intermetallic Zr₂VCu₃ (R3̄m, no. 166) by AM05 => mean atomic volume 15 Å³ per atom
potassium tetrafluoromanganate(III) (KMnF₄) (P2₁/c, no. 14) by HSE06 => mean atomic volume 15 Å³ per atom; vs experiment: volume 14.15 Å³/atom (293 K, diffraction)
cubic double perovskite Sr₂CrNbO₆ by HSE06 (remark: not the ground state) => mean atomic volume 12 Å³ per atom
ruthenium osmium phosphide RuOs₂P₁₂ (P1̄, no. 2) by PBEsol => mean atomic volume 15 Å³ per atom
intermetallic MgPtIn (F4̄3m, no. 216) by PBEsol => mean atomic volume 21 Å³ per atom
Sr3In2P4 (Pnnm) by PBEsol => mean atomic volume 26 Å³ per atom
intermetallic ScHfRuCo (P4mm, no. 99) by MACE-MPA-0 (machine-learned potential) => mean atomic volume 16 Å³ per atom
vanadium niobium oxide VNbO₄ (P2/c, no. 13) by MACE-MPA-0 (machine-learned potential) => mean atomic volume 12 Å³ per atom
cesium rubidium cadmium antimonide CsRbCd₂Sb₂ (P4mm, no. 99) by r²SCAN+SOC => mean atomic volume 36 Å³ per atom
Ga2GeO5 (Pnnm) by PBEsol => mean atomic volume 12 Å³ per atom
YAgSn (P63mc) by SevenNet-0 (machine-learned potential) => mean atomic volume 24 Å³ per atom
intermetallic Ag₂Cu₃Al₈ (Cmmm, no. 65) by PBEsol => mean atomic volume 16 Å³ per atom
intermetallic Zr₅In₃ (Fmmm, no. 69) by r2SCAN => mean atomic volume 22 Å³ per atom
Hg₃P₂Cl₂ (P1̄, no. 2) by HSE06+D3 => mean atomic volume 28 Å³ per atom
KIBr₂ (R3̄m, no. 166) by r2SCAN => mean atomic volume 49 Å³ per atom
PbSn₄SeTe₄ (I4/mmm, no. 139) by rev-vdW-DF2 => mean atomic volume 33 Å³ per atom